DFT results

PBEsol run on B19 VPt (Pmma) finished: average volume per atom = 13.8 Å^3/atom [experiment: VPt (P4/mmm): volume 14.08 Å³/atom (diffraction)]
HSEsol run on NiSiP (F4̄3m) finished: near-Fermi-level density of states (DOS, window half-width ≈ 0.2 eV) = 0.388 states/eV per atom, Fermi-surface average of vF = 7.874 10⁵ m/s
r2SCAN-L run on HfPdCuIn (F4̄3m), biaxial ε∥ = +1.5%, (110) plane finished: near-Fermi-level density of states (DOS, window half-width ≈ 0.2 eV) = 0.403 states/eV per atom, Fermi-surface average of vF = 5.118 10⁵ m/s, energy difference ΔE with respect to the unstrained lattice = 4.346 meV per atom, mean biaxial stress (tension positive) = 3.025 GPa
PBEsol run on LaAgNiZn (R3m) finished: formation energy from the elements = -0.24 eV/atom
SevenNet-l3i5 (machine-learned potential) run on MnAg₈ (I4/mmm) (remark: not the ground state) finished: softest optical mode frequency at q = 0 (negative if unstable) = 81.04 1/cm
HSEsol run on Ti (P6/mmm), ε_[0001] = +0.75%, uniaxial (remark: without LO-TO splitting) finished: top zone-centre optical mode = 253 1/cm
PET-OMAD-S (machine-learned potential) run on NaSrAs (F4̄3m) (remark: without LO-TO splitting) finished: top zone-centre optical mode = 157 1/cm
OFR2 run on ordered Cs₁.₅Na₁.₅As (R3̄m) finished: formation energy from the elements = -0.40 eV/atom
PBEsol run on RbK₃Br₄F₄ (Amm2) finished: average volume per atom = 24.2 Å^3/atom
AM05 run on Cs₂NaCdF₆ (Fm3̄m), biaxial ε∥ = +3.6%, (001) plane finished: softest optical mode frequency at q = 0 (negative if unstable) = 16.04 1/cm
r²SCAN run on ordered Mg₀.₆Zn₀.₁Cd₀.₃ (Cm) finished: average volume per atom = 21.6 Å^3/atom
SCAN+rVV10 run on BiSb₃S₆ (Pm) finished: average volume per atom = 25.1 Å^3/atom
PET-OMAD-S (machine-learned potential) run on MgCuZn₂Se₄ (I4̄2m) finished: shear modulus (VRH average) = 17.35 GPa, Young's modulus E in the Hill approximation = 47.47 GPa, elastic stiffness constant C11 = 73.63 GPa, elastic stiffness constant C12 = 51.29 GPa, elastic stiffness constant C13 = 52.65 GPa, elastic stiffness constant C33 = 77.99 GPa
PBEsol+D3(BJ) run on NaLiH₂S₂ (C2) finished: harmonic average of the effective mass of holes over crystal directions = 1.548 m₀
PBEsol run on Sr₂YAgSe₄ (P2/m) finished: electron band mass = 0.41 m₀
r²SCAN run on HfRhPdAg (Pmmm) finished: average volume per atom = 16.0 Å^3/atom
r2SCAN+D3(BJ) run on Ag₂GaBS₄ (I4̄) finished: average volume per atom = 18.5 Å^3/atom
PET-OMAD-S (machine-learned potential) run on Zr₂MoRu (Fm3̄m) finished: softest optical mode frequency at q = 0 (negative if unstable) = 156.8 1/cm
HSE06 run on SrCaMgPBi (Cmc2₁) finished: K0 = 39 GPa
B3LYP run on BaSi₆N₈O (Imm2), biaxial ε∥ = -2.4%, (001) plane finished: calculated lowest direct bandgap = 6.305 eV
PET-OMAD-S+D3(BJ) (machine-learned potential) run on Pb₂CdI₆ (P3̄1m), biaxial ε∥ = -1.5%, (0001) plane finished: average volume per atom = 35.7 Å^3/atom
r²SCAN run on CdZnSeTe (I2₁2₁2₁) (remark: doubtful) finished: average high-frequency dielectric constant = 7.228, average κL at 300 K = 4.512 W/mK, isotropic average of the lattice thermal conductivity tensor at 300 K in the absence of isotopic disorder = 4.586 W/mK, static refractive index n(0) averaged over directions = 2.689
PBEsol run on Mo₃HfCN₃ (P4mm), lattice fixed to that of Ti₃HfCN₃ finished: calculated E_gap = 0.00 eV
r2SCAN+SOC run on Sc4Nb4Sn3Ge (I4mm) finished: formation energy from the elements = -0.54 eV/atom
PBEsol run on BaPt₂Zn₂ (I4/mmm), shear strain of +2.25% between the [100] and [001] directions finished: calculated E_gap = 0.00 eV
r2SCAN+SOC run on Ti2CoAl3 (P4/mmm) finished: near-Fermi-level density of states (DOS, window half-width ≈ 0.2 eV) = 0.722 states/eV per atom
PBEsol+D3(BJ) run on Ag₄Cu₄Bi₃Sb (P4̄3m) (remark: doubtful: it includes the strain energy of another functional's geometry) finished: formation energy from the elements = 0.15 eV/atom
PBEsol run on SrPdO₃ (P6₃22) finished: K0 = 98 GPa
r²SCAN run on Ca2NI (P63/mmc) finished: softest optical mode frequency at q = 0 (negative if unstable) = 52.34 1/cm, average high-frequency dielectric constant = 5.163, static refractive index n(0) averaged over directions = 2.272, ne − no = 0.011
r2SCAN+D4 run on RaSrBr₄ (R3̄m) finished: calculated E_gap = 4.77 eV
AM05 run on Cd₂Zn₄SOTe₄ (C2) (remark: doubtful: it includes the strain energy of another functional's geometry) finished: mixing enthalpy with respect to Imm2 CdZn₂STe₂ and Imm2 CdZn₂OTe₂ = -1.424 meV per atom
r²SCAN run on Si₇C (Amm2) finished: average volume per atom = 17.4 Å^3/atom